Relaxed structures from a DFT study of Pt on Si's site in HfSiO4 (I41/amd)

They can include metastable forms and reference structures, such as a clean host or a free molecule. Learned potentials proposed many of the starting structures, and made any amorphous part.

A periodic cell (Hf42O168PtSi41, charge -3, atomic moments summing to 0.9 μB), relaxed in r2SCAN:
252
Lattice="-13.1625 0 5.9708 -6.5812 -13.1625 0 3.2906 3.2906 14.927" pbc="T T T"
O -4.486 -8.223 0.311
Si -3.285 -4.926 0.743
O -6.714 -10.162 0.858
O -6.577 -12.751 0.994
O -9.875 -12.743 1.822
O -3.282 -6.141 1.821
O -3.292 -3.712 1.822
Si -6.577 -4.922 2.231
Hf -3.273 -1.624 2.239
Pt -5.768 -11.158 2.252
O -7.797 -8.215 2.639
O -5.35 -8.183 2.627
O -1.22 -1.663 2.639
O -5.363 -1.641 2.65
O -11.961 -11.514 3.337
O -7.793 -4.93 3.312
O -5.36 -4.932 3.31
O -7.861 -11.542 3.52
Si -6.57 -8.25 3.703
Hf -9.869 -4.939 3.728
Hf -3.283 -4.938 3.72
Si -6.577 -1.647 3.732
Hf -9.759 -11.524 3.784
O -9.88 -9.427 4.149
O -9.875 -2.868 4.14
O -9.867 -6.999 4.153
O -3.28 -6.998 4.154
O -3.288 -2.881 4.153
O -3.305 -0.457 4.159
O -13.171 -9.43 4.817
O -6.545 -9.433 4.82
O -13.14 -6.996 4.804
O -6.58 -7.017 4.786
O -6.574 -2.872 4.8
O -6.595 -0.438 4.816
O -0.195 -0.555 4.912
Hf -6.62 -11.589 5.125
Hf -13.193 -11.517 5.226
Si -9.872 -8.221 5.226
Hf -6.578 -4.954 5.213
Hf -13.155 -4.915 5.238
Si -3.302 -1.666 5.234
Si -9.872 -1.65 5.222
O -17.645 -11.489 5.56
O -15.272 -11.523 5.643
O -11.077 -4.934 5.633
O -8.65 -4.934 5.635
O -4.505 -4.944 5.632
O -2.068 -4.938 5.638
O -11.141 -11.513 5.686
O -8.691 -11.542 5.76
O -15.213 -8.17 6.278
O -11.087 -8.22 6.31
O -8.66 -8.227 6.309
O -4.492 -8.213 6.32
O -8.648 -1.673 6.288
O -4.526 -1.657 6.306
O -2.114 -1.7 6.348
O -11.078 -1.643 6.303
Hf -6.576 -8.262 6.694
Hf -13.161 -8.228 6.717
Si -9.866 -4.929 6.717
Si -3.289 -4.939 6.708
Hf -6.593 -1.647 6.715
Hf -13.161 -1.529 6.698
Si -16.53 -11.485 6.765
Si -9.934 -11.521 6.762
O -13.177 -10.296 7.149
O -13.152 -6.157 7.127
O -6.588 -6.166 7.113
O -13.154 -3.726 7.118
O -6.579 -3.733 7.115
O -6.598 0.42 7.142
O 0.005 0.405 7.15
O -6.62 -10.277 7.157
O -9.916 -10.298 7.839
O -16.208 -10.238 7.772
O -9.869 -6.151 7.791
O -3.28 -6.152 7.788
O -9.866 -3.72 7.8
O -3.305 -3.729 7.795
O -9.782 0.405 7.782
O -3.347 0.422 7.841
Si -13.181 -11.523 8.22
Si -6.59 -11.516 8.189
Hf -16.441 -8.234 8.205
Hf -9.867 -8.229 8.213
Hf -3.289 -8.223 8.224
Si -6.587 -4.95 8.191
Si -13.157 -4.93 8.197
Hf -9.874 -1.618 8.221
Hf -3.299 -1.643 8.214
O -14.365 -8.192 8.624
O -11.935 -8.224 8.632
O -7.805 -8.215 8.628
O -5.361 -8.224 8.626
O -7.783 -1.688 8.602
O -5.362 -1.651 8.629
O -1.218 -1.653 8.63
O -11.936 -1.655 8.654
O -14.355 -11.551 9.334
O -11.947 -11.517 9.293
O -11.942 -4.959 9.282
O -14.374 -4.948 9.281
O -7.798 -4.944 9.279
O -5.37 -4.947 9.264
O -1.222 1.632 9.289
O 1.214 1.656 9.274
O -18.357 -12.272 9.712
Hf -16.517 -11.538 9.734
Hf -9.882 -11.513 9.713
Si -13.156 -8.224 9.704
Si -6.583 -8.225 9.696
Hf -9.876 -4.935 9.695
Hf -3.29 -4.926 9.676
Si -13.18 -1.658 9.703
Si -6.585 -1.654 9.697
Si 0.007 -1.644 9.695
O -16.466 -9.426 10.108
O -9.864 -9.439 10.134
O -9.869 -7.007 10.118
O -3.294 -6.996 10.113
O -9.873 -2.893 10.136
O -3.289 -2.846 10.1
O -9.677 -0.477 10.132
O -3.287 -0.421 10.13
O -13.157 -9.44 10.783
O -6.592 -9.443 10.772
O -13.155 -7.015 10.789
O -6.583 -7.006 10.772
O -13.148 -2.914 10.755
O -6.591 -2.87 10.774
O -6.575 -0.447 10.79
O 0.005 -0.428 10.773
Si -16.452 -8.224 11.195
Si -9.868 -8.218 11.203
Si -3.291 -8.213 11.203
Hf -13.158 -4.942 11.187
Hf -6.584 -4.939 11.18
Si -9.839 -1.666 11.203
Si -3.285 -1.641 11.195
Hf -6.599 1.639 11.181
Hf -0.002 1.649 11.174
O -4.512 -4.864 11.549
O -2.067 -4.868 11.549
O -11.088 -4.952 11.609
O -8.655 -4.94 11.609
O -4.51 1.649 11.612
O -2.076 1.649 11.611
O 2.068 1.611 11.575
O -15.211 -11.503 11.651
O -17.665 -11.36 11.727
O -4.528 -8.219 12.248
O -15.23 -8.231 12.273
O -11.087 -8.219 12.278
O -8.655 -8.214 12.284
O -8.646 -1.69 12.312
O -11.08 -1.624 12.258
O -4.503 -1.644 12.27
O -2.065 -1.637 12.267
Si -3.289 -4.882 12.619
Si -16.43 -11.478 12.722
Hf -13.161 -8.234 12.691
Hf -6.573 -8.228 12.696
Si -9.872 -4.937 12.687
Hf -13.18 -1.65 12.681
Hf -6.576 -1.645 12.688
Hf 0.009 -1.638 12.678
Si -3.293 1.653 12.688
O -13.149 -10.298 13.11
O -6.595 -10.309 13.081
O -13.152 -6.162 13.102
O -6.582 -6.14 13.086
O -13.15 -3.73 13.093
O -6.591 -3.713 13.085
O -6.572 0.423 13.106
O -0.004 0.429 13.091
O -3.294 -6.121 13.613
O -3.284 -3.679 13.719
O -16.378 -10.284 13.827
O -9.873 -10.292 13.765
O -9.873 -6.151 13.769
O -9.882 -3.72 13.765
O -9.85 0.441 13.781
O -3.291 0.435 13.763
Hf -9.865 -8.222 14.194
Hf -3.312 -8.221 14.218
Si -13.152 -4.942 14.172
Si -6.592 -4.925 14.168
Hf -9.87 -1.637 14.179
Hf -3.284 -1.631 14.183
Si -6.571 1.643 14.18
Si -0.005 1.647 14.171
O -5.417 -8.247 14.541
O -14.375 -8.217 14.596
O -11.944 -8.226 14.594
O -7.814 -8.223 14.616
O -11.937 -1.653 14.593
O -7.792 -1.647 14.604
O -5.362 -1.642 14.59
O -1.21 -1.631 14.588
O -14.374 -4.934 15.238
O -7.809 -4.936 15.245
O -5.38 -4.88 15.235
O -1.225 1.65 15.246
O 1.206 1.641 15.245
O -11.94 -4.935 15.257
O -7.781 1.636 15.264
O -5.353 1.644 15.257
Hf -3.293 -4.933 15.582
Si -13.159 -8.224 15.677
Si -6.571 -8.229 15.685
Hf -9.864 -4.938 15.678
Si -6.573 -1.649 15.677
Hf -9.868 1.65 15.671
Hf -3.283 1.662 15.678
O -16.46 -9.434 16.098
O -9.882 -9.435 16.092
O -9.883 -7.007 16.092
O -9.864 -2.864 16.083
O -3.288 -2.821 16.06
O -9.869 -0.437 16.079
O -3.287 -0.403 16.091
O -13.156 -9.449 16.742
O -13.157 -6.998 16.739
O -6.568 -6.995 16.736
O -13.15 -2.859 16.744
O -6.579 -2.863 16.756
O -6.565 -0.43 16.751
Si -9.866 -8.221 17.184
Hf -6.555 -4.957 17.165
Hf -13.155 -4.935 17.156
Si -9.866 -1.648 17.164
Hf -6.58 1.649 17.165
O -8.656 1.615 17.549
O -11.077 -4.92 17.577
O -8.647 -4.934 17.575
O -4.503 1.646 17.578
O -15.22 -8.221 18.212
O -11.102 -8.222 18.245
O -11.086 -1.649 18.236
O -8.646 -1.645 18.236
Si -9.877 1.618 18.628
Hf -13.168 -8.223 18.687
Si -9.859 -4.927 18.66
O -13.141 -6.123 19.045
O -13.163 -3.702 19.057
O -6.582 2.845 19.055
O -9.887 2.853 19.649
O -9.869 0.409 19.705
Si -13.143 -4.919 20.137
O -11.946 -1.642 20.556

A periodic cell (Hf42O168PtSi41, charge -1, atomic moments summing to 0.9 μB), relaxed in r2SCAN:
252
Lattice="-13.1625 0 5.9708 -6.5812 -13.1625 0 3.2906 3.2906 14.927" pbc="T T T"
O -4.514 -8.241 0.315
Si -3.288 -4.935 0.747
O -3.299 -6.156 1.823
O -3.278 -3.714 1.823
O -9.811 -12.713 1.863
Pt -6.591 -11.515 2.239
Si -6.58 -4.941 2.233
Hf -3.267 -1.626 2.24
O -5.388 -8.285 2.615
O -1.192 -1.584 2.616
O -7.806 -8.263 2.666
O -5.349 -1.634 2.656
O -11.943 -11.508 3.327
O -7.795 -4.932 3.315
O -5.36 -4.931 3.309
O -7.826 -11.173 3.684
Si -6.575 -8.255 3.734
Hf -9.869 -4.938 3.728
Hf -3.289 -4.935 3.725
Si -6.57 -1.641 3.732
Hf -9.851 -11.496 3.797
O -3.31 -7.016 4.139
O -9.849 -2.862 4.126
O -3.269 -2.854 4.14
O -9.943 -9.426 4.161
O -9.867 -7.001 4.154
O -3.274 -0.424 4.162
O -13.167 -9.442 4.817
O -13.163 -7.016 4.814
O -6.578 -6.998 4.781
O -6.574 -2.862 4.804
O -6.58 -0.427 4.814
O -6.474 -9.399 4.89
O -0.108 -0.472 4.891
Hf -13.177 -11.516 5.23
Si -9.884 -8.215 5.235
Hf -13.159 -4.944 5.23
Hf -6.582 -4.939 5.214
Si -9.858 -1.654 5.215
Si -3.287 -1.645 5.233
Hf -6.587 -11.517 5.334
O -17.63 -11.408 5.556
O -11.084 -4.936 5.638
O -8.653 -4.929 5.636
O -4.505 -4.928 5.627
O -2.073 -4.935 5.628
O -15.232 -11.513 5.665
O -11.121 -11.512 5.665
O -8.693 -11.565 5.764
O -15.248 -8.243 6.309
O -11.093 -8.209 6.324
O -8.66 -8.237 6.306
O -4.487 -8.203 6.334
O -11.069 -1.714 6.29
O -2.095 -1.667 6.339
O -8.645 -1.641 6.295
O -4.515 -1.645 6.3
Si -16.488 -11.51 6.714
Hf -13.169 -8.231 6.723
Hf -6.571 -8.224 6.715
Si -9.869 -4.932 6.717
Si -3.289 -4.932 6.706
Hf -13.137 -1.617 6.659
Hf -6.583 -1.645 6.718
O -19.4 -12.753 6.77
Si -9.932 -11.526 6.774
O -13.172 -10.299 7.145
O -13.167 -6.157 7.132
O -6.585 -6.15 7.115
O -13.153 -3.719 7.127
O -6.584 -3.718 7.122
O -6.585 0.427 7.141
O -6.599 -10.286 7.188
O -0.002 0.416 7.188
O -16.52 -10.321 7.831
O -9.925 -10.3 7.84
O -9.869 -6.151 7.795
O -3.281 -6.147 7.782
O -9.866 -3.721 7.803
O -3.299 -3.719 7.79
O -9.914 0.422 7.781
O -3.364 0.424 7.852
Si -13.181 -11.52 8.222
Hf -16.475 -8.243 8.208
Hf -9.874 -8.226 8.223
Hf -3.286 -8.222 8.208
Si -13.16 -4.932 8.204
Si -6.585 -4.936 8.198
Hf -9.879 -1.637 8.209
Hf -3.296 -1.644 8.222
Si -0.009 1.647 8.244
O -14.393 -8.236 8.628
O -11.955 -8.224 8.63
O -7.804 -8.215 8.627
O -5.365 -8.216 8.628
O -7.8 -1.65 8.616
O -5.37 -1.65 8.624
O -1.219 -1.653 8.632
O -11.937 -1.609 8.637
O -14.396 -11.525 9.297
O -11.966 -11.514 9.309
O -14.379 -4.942 9.281
O -11.944 -4.945 9.285
O -7.798 -4.938 9.282
O -5.366 -4.94 9.27
O -1.23 1.639 9.314
O 1.22 1.65 9.298
O -18.513 -11.86 9.649
Si -13.173 -8.228 9.705
Si -6.585 -8.223 9.702
Hf -9.87 -4.935 9.7
Hf -3.287 -4.924 9.673
Si -13.167 -1.616 9.705
Si -6.589 -1.647 9.7
Si 0.003 -1.646 9.703
Hf -3.306 1.647 9.73
Hf -16.488 -11.539 9.762
O -16.473 -9.448 10.13
O -9.871 -9.439 10.135
O -9.873 -7.008 10.12
O -3.282 -6.998 10.089
O -9.876 -2.873 10.123
O -3.296 -2.848 10.103
O -9.808 -0.447 10.127
O -3.293 -0.423 10.135
O -13.166 -9.443 10.787
O -6.591 -9.444 10.776
O -13.169 -7.01 10.779
O -6.591 -7.006 10.779
O -13.166 -2.873 10.75
O -6.591 -2.864 10.775
O -6.585 -0.434 10.785
O -0.003 -0.432 10.784
Si -16.457 -8.226 11.2
Si -9.871 -8.219 11.206
Si -3.291 -8.219 11.16
Hf -13.158 -4.932 11.184
Hf -6.579 -4.938 11.184
Si -9.865 -1.658 11.202
Si -3.29 -1.644 11.199
Hf -6.584 1.643 11.194
Hf -0.004 1.642 11.195
O -15.213 -11.524 11.628
O -11.087 -4.941 11.605
O -8.654 -4.943 11.607
O -4.504 -4.888 11.565
O -2.064 -4.867 11.552
O -4.51 1.648 11.622
O -2.079 1.641 11.619
O -17.643 -11.472 11.729
O -4.521 -8.211 12.216
O -15.229 -8.225 12.267
O -11.089 -8.221 12.279
O -8.657 -8.219 12.288
O -8.656 -1.663 12.29
O -11.089 -1.636 12.273
O -4.508 -1.646 12.274
O -2.072 -1.647 12.275
Si -3.277 -4.881 12.631
Hf -13.158 -8.226 12.688
Hf -6.582 -8.238 12.69
Si -9.872 -4.941 12.685
Hf -13.175 -1.646 12.687
Hf -6.582 -1.649 12.687
Hf 0.003 -1.647 12.686
Si -3.29 1.648 12.699
Si -9.822 1.653 12.734
O -13.15 -10.301 13.105
O -6.601 -10.322 13.071
O -13.152 -6.154 13.093
O -6.569 -6.153 13.102
O -13.155 -3.721 13.085
O -6.596 -3.722 13.083
O -6.571 0.424 13.106
O 0.003 0.419 13.108
O -3.241 -6.119 13.641
O -3.291 -3.693 13.743
O -16.384 -10.295 13.806
O -9.868 -10.297 13.776
O -9.873 -6.155 13.767
O -9.874 -3.723 13.762
O -9.824 0.426 13.8
O -3.285 0.432 13.775
Hf -3.29 -8.225 14.071
Hf -9.865 -8.224 14.193
Si -13.154 -4.936 14.166
Si -6.591 -4.928 14.172
Hf -9.87 -1.652 14.187
Hf -3.289 -1.642 14.186
Si -6.565 1.643 14.182
Si 0.006 1.647 14.175
O -5.407 -8.335 14.516
O -14.371 -8.222 14.588
O -11.94 -8.229 14.594
O -7.807 -8.229 14.625
O -11.942 -1.654 14.597
O -7.793 -1.66 14.597
O -5.364 -1.65 14.592
O -1.214 -1.64 14.595
O -14.373 -4.93 15.235
O -5.381 -4.867 15.247
O 1.227 1.66 15.246
O -11.941 -4.932 15.251
O -7.807 -4.941 15.253
O -7.776 1.641 15.264
O -5.347 1.643 15.26
O -1.202 1.663 15.266
Hf -3.313 -4.962 15.609
Si -13.157 -8.228 15.67
Si -6.551 -8.233 15.672
O -3.632 -6.985 15.722
Hf -9.868 -4.941 15.672
Si -6.577 -1.654 15.674
Hf -9.861 1.635 15.674
Hf -3.278 1.651 15.681
O -16.456 -9.447 16.077
O -9.872 -9.441 16.098
O -9.879 -7.01 16.094
O -9.868 -2.875 16.085
O -3.296 -2.862 16.08
O -9.866 -0.45 16.084
O -3.284 -0.424 16.09
O -13.151 -9.446 16.746
O -13.154 -7.005 16.74
O -6.545 -7.002 16.74
O -6.572 -0.433 16.747
O -13.151 -2.861 16.753
O -6.582 -2.864 16.761
Hf -13.155 -4.931 17.149
Si -9.865 -8.224 17.178
Hf -6.573 -4.946 17.168
Si -9.869 -1.661 17.167
Hf -6.573 1.644 17.157
O -11.092 1.575 17.541
O -8.651 1.595 17.548
O -11.082 -4.93 17.575
O -8.654 -4.935 17.576
O -4.494 1.649 17.578
O -15.223 -8.226 18.186
O -11.086 -1.659 18.245
O -8.652 -1.66 18.244
O -11.089 -8.225 18.253
Si -9.878 1.59 18.614
Hf -13.163 -8.213 18.657
Si -9.868 -4.939 18.659
O -13.139 -6.13 19.035
O -13.161 -3.711 19.075
O -6.589 2.862 19.071
O -9.914 2.831 19.619
O -9.863 0.399 19.721
Si -13.164 -4.938 20.142
O -11.944 -1.651 20.566

A periodic cell (Hf42O168PtSi41, charge +1, atomic moments summing to 0.9 μB), relaxed in r2SCAN:
252
Lattice="-13.1625 0 5.9708 -6.5812 -13.1625 0 3.2906 3.2906 14.927" pbc="T T T"
O -4.516 -8.213 0.32
Si -3.289 -4.935 0.744
O -6.586 -12.749 0.864
O -6.586 -10.272 0.855
O -9.818 -12.722 1.837
O -3.3 -6.155 1.822
O -3.279 -3.717 1.825
Pt -6.585 -11.502 2.238
Si -6.579 -4.907 2.244
Hf -3.286 -1.644 2.242
O -7.786 -8.283 2.637
O -5.379 -8.282 2.637
O -1.202 -1.588 2.643
O -5.356 -1.63 2.658
O -11.97 -11.516 3.315
O -7.796 -4.926 3.319
O -5.361 -4.921 3.316
O -7.82 -11.535 3.618
Si -6.583 -8.249 3.74
Hf -9.87 -4.939 3.732
Hf -3.29 -4.934 3.73
Si -6.577 -1.64 3.734
Hf -9.959 -11.517 3.766
O -9.859 -7.02 4.139
O -3.308 -7.017 4.135
O -9.865 -2.866 4.144
O -3.275 -2.852 4.14
O -9.882 -9.452 4.156
O -3.301 -0.42 4.157
O -13.17 -9.457 4.811
O -13.165 -7.03 4.809
O -6.582 -7.009 4.793
O -6.581 -2.857 4.811
O -6.585 -0.424 4.814
O -6.584 -9.441 4.856
O 0.001 -0.437 4.866
Hf -13.195 -11.522 5.239
Si -9.874 -8.228 5.23
Hf -13.162 -4.974 5.216
Hf -6.583 -4.932 5.219
Si -9.871 -1.646 5.219
Si -3.289 -1.643 5.231
Hf -6.583 -11.52 5.399
O -17.675 -11.517 5.586
O -11.116 -11.515 5.649
O -11.092 -4.945 5.636
O -8.658 -4.936 5.636
O -4.508 -4.927 5.628
O -2.075 -4.931 5.627
O -15.251 -11.518 5.657
O -8.679 -11.513 5.711
O -15.247 -8.246 6.307
O -11.093 -8.226 6.305
O -8.659 -8.228 6.311
O -4.509 -8.23 6.304
O -11.093 -1.658 6.295
O -8.662 -1.631 6.309
O -4.51 -1.646 6.304
O -2.075 -1.641 6.313
Si -16.492 -11.518 6.708
Hf -13.165 -8.239 6.717
Hf -6.586 -8.212 6.724
Si -9.875 -4.936 6.716
Si -3.291 -4.929 6.706
Hf -13.157 -1.732 6.691
Hf -6.582 -1.648 6.717
Si -9.913 -11.513 6.751
O -13.163 -10.306 7.135
O -13.167 -6.172 7.127
O -6.585 -6.148 7.118
O -13.161 -3.746 7.138
O -6.589 -3.717 7.123
O -6.581 0.426 7.136
O -6.582 -10.296 7.19
O 0.001 0.426 7.192
O -16.523 -10.314 7.808
O -9.904 -10.294 7.822
O -9.874 -6.149 7.798
O -3.291 -6.147 7.779
O -9.883 -3.715 7.792
O -3.292 -3.715 7.79
O -9.937 0.44 7.809
O -3.322 0.43 7.82
Si -13.144 -11.521 8.212
Hf -16.456 -8.226 8.206
Hf -9.877 -8.22 8.217
Hf -3.289 -8.223 8.189
Si -13.164 -4.966 8.215
Si -6.587 -4.933 8.203
Hf -9.871 -1.646 8.21
Hf -3.292 -1.641 8.214
Si 0.004 1.647 8.267
O -14.387 -8.242 8.624
O -11.953 -8.229 8.623
O -7.801 -8.219 8.623
O -5.366 -8.219 8.62
O -11.957 -1.588 8.612
O -7.803 -1.637 8.624
O -5.37 -1.646 8.62
O -1.214 -1.649 8.626
O -14.365 -11.519 9.285
O -11.941 -11.516 9.302
O -14.382 -4.953 9.285
O -11.947 -4.951 9.289
O -7.802 -4.931 9.283
O -5.369 -4.934 9.276
O -1.22 1.646 9.322
O 1.232 1.646 9.315
O -18.511 -11.534 9.588
Hf -16.372 -11.52 9.736
Hf -9.87 -11.51 9.72
Si -13.168 -8.233 9.703
Si -6.583 -8.224 9.701
Hf -9.873 -4.934 9.702
Hf -3.291 -4.919 9.678
Si -13.161 -1.623 9.716
Si -6.583 -1.64 9.702
Si 0.003 -1.645 9.705
O -16.447 -9.452 10.121
O -9.87 -9.436 10.126
O -9.874 -7.005 10.118
O -3.292 -6.997 10.079
O -9.886 -2.853 10.109
O -3.292 -2.847 10.105
O -9.859 -0.423 10.126
O -3.287 -0.418 10.122
O -13.163 -9.448 10.784
O -6.586 -9.441 10.782
O -13.168 -7.014 10.779
O -6.588 -7.006 10.778
O -13.161 -2.865 10.764
O -6.586 -2.857 10.78
O -6.579 -0.424 10.782
O 0.003 -0.43 10.787
Si -3.296 -8.222 11.133
Si -16.456 -8.227 11.193
Si -9.875 -8.218 11.2
Hf -13.161 -4.941 11.19
Hf -6.584 -4.93 11.185
Si -9.871 -1.646 11.201
Si -3.288 -1.637 11.193
Hf -6.551 1.645 11.207
Hf 0.007 1.644 11.212
O -15.21 -11.523 11.613
O -11.088 -4.933 11.606
O -8.657 -4.93 11.602
O -4.51 -4.895 11.578
O -2.071 -4.896 11.579
O 2.082 1.608 11.6
O -4.493 1.654 11.618
O -2.065 1.655 11.621
O -17.647 -11.523 11.678
O -4.514 -8.223 12.211
O -15.238 -8.223 12.268
O -11.09 -8.221 12.278
O -8.659 -8.218 12.282
O -11.085 -1.645 12.283
O -8.651 -1.649 12.276
O -4.504 -1.634 12.274
O -2.072 -1.637 12.274
Si -3.29 -4.89 12.649
Hf -13.162 -8.226 12.686
Hf -6.597 -8.222 12.678
Si -9.87 -4.935 12.684
Hf -13.16 -1.66 12.698
Hf -6.579 -1.646 12.687
Hf 0.003 -1.648 12.686
Si -9.828 1.639 12.715
Si -3.278 1.661 12.697
O -13.148 -10.302 13.103
O -6.572 -10.301 13.1
O -13.159 -6.153 13.092
O -6.578 -6.149 13.09
O -13.16 -3.723 13.09
O -6.581 -3.717 13.097
O -6.565 0.429 13.102
O 0.004 0.427 13.106
O -3.291 -6.127 13.686
O -16.414 -10.302 13.777
O -9.863 -10.288 13.776
O -9.868 -6.15 13.765
O -9.865 -3.723 13.767
O -3.289 -3.691 13.755
O -9.832 0.421 13.788
O -3.28 0.444 13.773
Hf -3.298 -8.225 14.005
Hf -9.876 -8.218 14.185
Si -13.159 -4.939 14.173
Si -6.579 -4.935 14.172
Hf -9.864 -1.655 14.186
Hf -3.287 -1.611 14.171
Si -6.565 1.645 14.183
Si 0.008 1.646 14.181
O -5.372 -8.225 14.543
O -14.379 -8.225 14.584
O -11.946 -8.224 14.591
O -7.8 -8.223 14.611
O -11.942 -1.653 14.598
O -7.788 -1.654 14.594
O -5.355 -1.643 14.594
O -1.216 -1.639 14.593
O -14.377 -4.933 15.246
O -5.356 -4.923 15.247
O -7.787 -4.951 15.264
O -11.944 -4.935 15.254
O -7.779 1.641 15.262
O -5.35 1.645 15.262
O 1.23 1.632 15.255
O -1.202 1.662 15.269
Hf -3.291 -4.843 15.634
Si -13.165 -8.227 15.666
Si -6.559 -8.227 15.662
Hf -9.871 -4.939 15.667
Si -6.572 -1.65 15.672
Hf -9.852 1.63 15.674
Hf -3.283 1.66 15.679
O -16.453 -9.452 16.058
O -9.882 -9.439 16.092
O -9.884 -7.007 16.088
O -9.864 -2.875 16.085
O -3.289 -2.835 16.092
O -9.866 -0.446 16.087
O -3.284 -0.409 16.087
O -13.161 -9.444 16.746
O -13.164 -7.01 16.745
O -6.522 -7.024 16.765
O -13.159 -2.861 16.755
O -6.567 -2.87 16.751
O -6.575 -0.436 16.755
Si -9.898 -8.222 17.163
Hf -13.16 -4.934 17.155
Hf -6.581 -4.938 17.165
Si -9.868 -1.661 17.165
Hf -6.568 1.641 17.161
O -8.65 -4.955 17.58
O -11.086 -4.943 17.573
O -8.644 1.608 17.561
O -4.499 1.649 17.58
O -15.24 -8.225 18.181
O -11.083 -1.661 18.246
O -8.651 -1.667 18.245
O -11.103 -8.226 18.253
Hf -13.165 -8.227 18.645
Si -9.861 1.6 18.636
Si -9.873 -4.954 18.653
O -13.169 -6.153 19.061
O -13.158 -3.719 19.069
O -6.584 2.86 19.064
O -9.861 0.397 19.735
O -9.864 2.838 19.673
Si -13.165 -4.938 20.143
O -11.942 -1.652 20.565

A periodic cell (Hf16O64PtSi15), relaxed in r2SCAN with forces of up to 0.61 eV/Å left:
96
Lattice="6.5812 -6.5812 5.9708 6.5812 6.5812 5.9708 -6.5812 -6.5812 5.9708" pbc="T T T"
O 1.167 -1.544 2.627
O -1.253 -1.662 2.662
Si -0.033 -1.63 3.733
Hf 3.435 1.632 3.832
O 3.221 -2.861 4.122
O 3.285 -0.437 4.176
O -0.032 -2.879 4.786
O -0.001 -0.453 4.857
Hf -0.056 -4.947 5.232
Si 3.253 -1.664 5.226
O 4.321 -4.947 5.48
O -2.322 -4.95 5.598
O 1.962 -4.949 5.676
O 4.576 1.633 5.682
O 2.126 1.623 5.757
O -4.904 -4.951 6.303
O 2.049 -1.686 6.313
O 4.472 -1.622 6.293
Si 3.235 -4.95 6.694
Hf -0.025 -1.661 6.71
Hf 6.535 -1.674 6.681
Hf 6.533 4.941 6.679
O 6.063 -6.193 6.842
Si -3.366 -4.948 6.844
O 6.069 -3.712 6.85
Si 3.361 1.629 6.758
O -0.065 -6.155 7.111
O -0.066 -3.742 7.111
O 6.599 0.41 7.14
O 6.599 2.855 7.14
O 3.307 -6.158 7.781
O 3.309 -3.743 7.783
O 3.348 0.408 7.826
O 3.343 2.852 7.824
O -3.19 -6.169 7.89
O -3.185 -3.727 7.887
Pt 6.91 -4.956 8.076
Hf -3.314 -8.228 8.22
Hf 3.273 -8.217 8.207
Si 0.037 -4.948 8.202
Hf 3.273 -1.684 8.206
Si 6.578 1.633 8.204
O -1.238 -8.225 8.611
O 1.202 -8.18 8.6
O 7.749 -1.768 8.601
O -1.237 -1.673 8.608
O 1.203 -1.722 8.598
O 5.33 -1.654 8.631
O 1.281 -4.949 9.244
O -1.126 -4.948 9.334
O 5.357 1.633 9.289
O 7.762 1.634 9.309
O 5.482 -4.953 9.436
O 7.984 -4.909 9.599
Hf 3.324 1.632 9.629
Si -0.012 -8.208 9.676
Hf 3.386 -4.95 9.684
Si -0.011 -1.692 9.673
Si 6.548 -1.684 9.705
Hf 9.801 1.633 9.662
O 3.212 -9.481 10.13
O 3.284 -7.032 10.116
O 3.287 -2.866 10.116
O 9.874 -2.877 10.146
O 9.804 -0.454 10.094
O 3.211 -0.418 10.129
O -0.004 -9.44 10.712
O -0.003 -0.46 10.707
O -0.001 -7.012 10.779
O -0.003 -2.887 10.777
O 6.57 -2.857 10.832
O 6.549 -0.434 10.757
Hf -0.207 -11.533 11.138
Si 3.257 -8.253 11.196
Hf 0.074 -4.949 11.195
Si 9.835 -1.652 11.197
Si 3.257 -1.645 11.196
Hf 6.627 -4.946 11.26
O 2.108 -4.949 11.581
O 4.537 -4.949 11.646
O 2.046 -8.279 12.284
O 4.479 -8.243 12.269
O 11.05 -1.699 12.267
O 2.046 -1.62 12.283
O 4.476 -1.65 12.272
O 8.629 -1.632 12.283
Si 3.298 -4.949 12.684
Hf 6.554 -1.654 12.683
O 6.628 -3.723 13.15
O 6.627 -6.176 13.15
O 3.251 -6.171 13.757
O 3.252 -3.727 13.756
Hf 3.269 -8.251 14.188
Si 6.616 -4.949 14.213
O 5.332 -4.948 15.207
O 7.814 -4.949 15.338
